DFT results

Task: estimate the r2SCAN result for Hf$_{2}$PdNi$_{3}$Al$_{2}$ [P3m1] (-1% uniaxial strain along [11-20]).
Answer: V/N 14.8 A^3/atom

Q: What does r2SCAN give for Ag$_{2}$FeSe$_{2}$O$_{6}$ [R$\bar{3}$m] (remark: not the ground state)?
A: The V/N is 13.4 A^3/atom.

Q: What does MACE-MPA-0 (machine-learned potential) give for LaPtAu$_{2}$ [C2/c] (+0.8% uniaxial strain along [100])?
A: The V/N is 22.2 A^3/atom.

Task: estimate the vdW-DF result for Y3PtZn2 [P-3m1].
Answer: V/N 22.7 A^3/atom

Task: estimate the PET-OMat-S (machine-learned potential) result for ZrRuSi [Pnma].
Answer: V/N 16.3 A^3/atom
As measured, ZrRuSi (P-62m) has a volume of 15.78 Å³/atom (diffraction).

Task: estimate the PBEsol result for CrPt$_{2}$ [Cm] (remark: doubtful).
Answer: V/N 14.2 A^3/atom

Q: What does r²SCAN+rVV10 give for Nb$_{4}$Mo$_{3}$Ir$_{2}$ [P$\bar{3}$m1]?
A: The V/N is 16.2 A^3/atom.

Q: What does MACE-MPA-0 (machine-learned potential) give for delafossite AgAlO2 [R-3m] (-2.4% uniaxial strain along [1-100])?
A: The V/N is 11.4 A^3/atom.
Measurements on unstrained AgAlO2 (P63/mmc) find a volume of 11.09 Å³/atom (diffraction).